| crystal | symmetry | system | method | remark | result | experimental value |
|---|---|---|---|---|---|---|
| HfWO5 | Pmc21, No. 26 | lattice parameters set to TiWO5 values | DFT (LDA) | - | hole effective mass (harmonic mean over directions) 3.837 mₑ | - |
| Sn4S5Se3 | - | sheet, +1.2% biaxial strain in its plane | DFT (PBEsol) | - | theoretical lowest direct band-gap energy E_dir 1.073 eV | - |
| ordered BeI1.25Br0.75 | P1, No. 1 | -1% (001) biaxial strain | r²SCAN+D3(BJ) | - | volume per atom 31.6 Å3/atom | - |
| B27 titanium monosilicide | - | - | DFT (PBEsol) | - | average DOS within approximately ±0.2 eV of the Fermi level 0.299 states/eV per atom; G_H 106.0 GPa; VRH-averaged elastic modulus E 259.2 GPa; Poisson's ratio from the Hill-averaged bulk and shear moduli 0.223; aggregate compressional wave velocity V_P 8.268 km/s; transverse wave speed c_T in a polycrystalline solid 4.938 km/s | Young's modulus 214.84 GPa |
| Si3GeSn2 | Imm2, No. 44 | - | DFT (PBEsol) | - | first-shell Ge bond distance (max.) 2.608 Å | - |
| LaPt2Si | R-3m, No. 166 | +2% [11-20] uniaxial strain | PET-MAD-S 1.6 (machine-learned potential) | - | volume per atom 20.2 Å3/atom | - |
| ferroelectric LN | - | relaxed from the Cc phase | DFT (PBE) | doubtful: it includes the strain energy of another functional's geometry | energy per atom referenced to the R-3 structure -15.91 meV/atom | - |
| indium | I4/mmm, No. 139 | - | PBE+rVV10L | - | theoretical E_gap 0.00 eV | band gap 0 eV (a metal, no gap) |
| Ba2CaHf3O9 | P4/mmm | - | DFT (PBE) | doubtful | hole effective mass (harmonic mean over directions) 1.297 mₑ | - |
| NaCl-type lanthanum arsenide | - | +1% [110] uniaxial strain | DFT (PBEsol) | - | volume per atom 28.6 Å3/atom | unstrained LaAs (Fm-3m): volume 28.72 Å³/atom (diffraction) |
| ζ-MnZn13 | - | - | LDA (VWN) | - | magnetic moment 0.07 μ_B/atom | - |
| In2AlAs3 | I-4m2, No. 119 | - | DFT (r2SCAN) | - | theoretical lowest direct band-gap energy E_dir 0.782 eV | - |
| BaSr2Zr3O9 | P4/mmm, No. 123 | - | rigid-ion Morse (force field) | without LO-TO splitting | highest optical phonon frequency at Γ 879 1/cm | - |
| ScB2As3 | P-3m1, No. 164 | - | PBE+D3(BJ) | - | ρ 5.143 g/cm^3; average nearest-neighbor distance 2.206 Å; cell length a 3.357 Å; c 19.28 Å; average distance from the Sc site to its first coordination shell 2.634 Å | - |
| In3P2As | P3m1, No. 156 | - | PET-OMAD-S (machine-learned potential) | - | volume per atom 26.3 Å3/atom | - |
| Au3Cu3Sn2 | Amm2, No. 38 | -4.5% [010] uniaxial strain | DFT (PBE) | - | theoretical E_gap 0.00 eV | - |
| ZrW2TiSi4 | Pm, No. 6 | +0.75% (001) biaxial strain | MACE-MPA-0 (machine-learned potential) | doubtful: it relaxed to a cell whose proportions differ from the given one's by over 8% | strain energy 0.988 meV/atom; average in-plane normal stress (+ tensile, − compressive) 1.421 GPa | - |
| TiMo2Si2C5 | R3m, No. 160 | - | SevenNet-0 (machine-learned potential) | - | volume per atom 11.8 Å3/atom | - |
| Co2NiSi6 | P-3m1, No. 164 | - | DFT (PBEsol) | - | cell length a 3.773 Å; c 9.191 Å; ρ 5.056 g/cm^3; average nearest-neighbor distance 2.283 Å | - |
| Ta2CoNiSi2 | R3m, No. 160 | [11-20], [1-100] shear strain component = +2.25% | DFT (PBEsol) | - | average DOS within approximately ±0.2 eV of the Fermi level 0.509 states/eV per atom; strain energy 2.324 meV/atom; σ_shear 2.291 GPa | - |
| ordered Sn0.5Ge0.5Te | R-3m, No. 166 | +1.6% biaxial (0001) strain at constant perpendicular cell length | PET-OMat-S (machine-learned potential) | - | strain energy 4.437 meV/atom; average in-plane normal stress (+ tensile, − compressive) 1.420 GPa | - |
| TaNbN2 | C2 | - | DFT (PBE) | - | heat of formation -1.18 eV per atom | - |
| ZnTiCTe | R3m, No. 160 | - | SevenNet-l3i5 (machine-learned potential) | - | lowest optical phonon frequency at Γ (imaginary shown as negative) 78.27 1/cm | - |
| ordered W0.25Mo0.75Se2 | Pm, No. 6 | - | DFT (LDA) | - | heat of formation -0.57 eV per atom | - |